Calculated properties

GGA-PBEsol predicts that tetragonal MgFe2B2 (space group I4/mmm, no. 139) has a density of states N(E) averaged over approximately EF ± 0.4 eV of 0.508 states/eV per atom, a largest single-site spin moment (m_max) of 1.333 Bohr magnetons, a spin-orbit-induced magnetic anisotropy energy (positive for an easy axis) of 0.095 meV per atom, a magneto-crystalline anisotropy energy (MAE) per volume (positive values favour an easy axis) of 1.561 MJ/m³ and an orbital moment m_orb of the most strongly magnetic element of 0.042 Bohr magnetons.
r²SCAN gives tetragonal CuAlS2 (space group P4_2/m, no. 84) a θD^el of 198.4 K.
GGA-PBEsol predicts that hexagonal ScCo2C (space group P6_222, no. 180) (uniaxial strain ε = -1.2% along [1-100]) has an average volume per atom of 11.1 Å^3/atom.
HSE06+D3 predicts that orthorhombic InGaO3 (space group Cmc2_1, no. 36) (+2% (010) biaxial strain) has an average volume per atom of 12.9 Å^3/atom. In experiments on unstrained InGaO3 (P63/mmc), the volume is 11.42 Å³/atom (diffraction).
MACE-MPA-0+D3(BJ) (machine-learned potential) predicts that trigonal InGa3Al4Se8 (space group P3m1, no. 156) has a formation enthalpy of -0.62 eV per atom.
HSE gives wurtz-kesterite Ag2ZnSiS4 (uniaxial strain ε = +1.5% along [010]) an a-axis lattice constant of 6.419 Å, a cell length b of 6.699 Å, a c-axis lattice parameter of 10.14 Å, a mass per unit volume of 4.280 g/cm^3, a mean nearest-neighbour distance of 2.264 Å and a shortest center-to-vertex distance in the Si coordination polyhedron of 2.128 Å. When unstrained Ag2ZnSiS4 (monoclinic, Pc) is measured, the density is 4.366 g/cm³ (calculated from X-ray cell).
HSE gives rhombohedral Sr4RhAg3 (space group R-3m, no. 166) an average volume per atom of 28.9 Å^3/atom.
r²SCAN predicts that rhombohedral KTlBr2 (space group R-3m, no. 166) has an elastic stiffness coefficient c13 of 15.32 GPa, an elastic stiffness coefficient c33 of 23.84 GPa, an elastic stiffness coefficient c44 of 13.38 GPa, a Poisson's ratio from the Hill-averaged bulk and shear moduli of 0.313, a longitudinal wave speed cL in a polycrystal of 2.475 km s⁻¹ and an aggregate shear-wave velocity VS of 1.291 km s⁻¹.
MVS gives MnFeZrGe2 (space group I-4m2) (+3% biaxial strain in the (110) plane) a density of states N(E) averaged over approximately EF ± 0.2 eV of 0.425 states/eV per atom, a spin polarization near EF of -28.74 % and a largest single-site spin moment (m_max) of 3.211 Bohr magnetons.
PET-MAD-S 1.6 (machine-learned potential) gives rhombohedral CdIn4P4Se (space group R3m, no. 160) a bulk modulus K of 61 GPa.
r²SCAN gives BaYAgSe3 (space group Cmcm) (+2% biaxial strain in the (001) plane) an a-axis lattice constant of 4.359 Å, a cell length b of 14.50 Å, a c-axis lattice parameter of 10.63 Å, a mass per unit volume of 5.644 g/cm^3, a mean nearest-neighbour distance of 2.786 Å and a shortest center-to-vertex distance in the Ag coordination polyhedron of 2.619 Å. As measured, BaYAgSe3 (Cmcm) has a = 4.239, b = 14.03, c = 10.636 Å (diffraction, on the paper's own axes).
LDA gives tetragonal Co4Ga (space group I4/m, no. 87) (without spin polarization) (remark: doubtful: it includes the strain energy of another functional's geometry) an E − E(FM start) of 20.13 meV per Co atom.
MACE-MPA-0 (machine-learned potential) predicts that hexagonal MoCu3 (space group P6_3/mmc, no. 194) has an average volume per atom of 13.1 Å^3/atom.
LDA+SOC gives hexagonal U2Hf (space group P6/mmm, no. 191) a formation enthalpy of 0.06 eV per atom.
r²SCAN gives orthorhombic La6Zn4CdSi (space group Cmmm, no. 65) an average volume per atom of 27.0 Å^3/atom.
r²SCAN predicts that Pb2GeO4 (space group Pmc21) has a calculated lowest direct bandgap of 0.534 eV.
HISS predicts that tetragonal LaCoSb (space group I4_1md, no. 109) (remark: doubtful: it relaxed to a cell whose proportions differ from the given one's by over 8%) has a density of states N(E) averaged over approximately EF ± 0.2 eV of 0.445 states/eV per atom.
LAK gives Ge4Si3C (space group R3m) (+3% biaxial strain in the (11-20) plane) a calculated E_gap of 0.00 eV.
rev-vdW-DF2 gives trigonal Sn3Si5C6Ge2 (space group P3m1, no. 156) an average volume per atom of 15.1 Å^3/atom.
GGA-PBEsol gives Rb2SrCaAsP (space group Pm) (-1.5% uniaxial strain along [100]) an average volume per atom of 35.0 Å^3/atom.
rVV10 predicts that monoclinic ZrSeTe (space group C2/m, no. 12) has an average volume per atom of 29.1 Å^3/atom.
r²SCAN predicts that hexagonal BaSe (space group P6_3/mmc, no. 194) has an average volume per atom of 44.5 Å^3/atom. Measurements on BaSe (Fm-3m) find a volume of 35.94 Å³/atom (diffraction).
r²SCAN gives Ir2Te (space group P63/mmc) an elastic stiffness coefficient c33 of 279.1 GPa, an elastic stiffness coefficient c44 of 73.35 GPa, a Poisson's ratio from the Hill-averaged bulk and shear moduli of 0.359, a longitudinal wave speed cL in a polycrystal of 4.298 km s⁻¹, an aggregate shear-wave velocity VS of 2.014 km s⁻¹ and a θD^el of 254.7 K.
GGA-PBEsol predicts that tetragonal MgTiN2 (space group I-42d, no. 122) has a bulk modulus K of 147 GPa.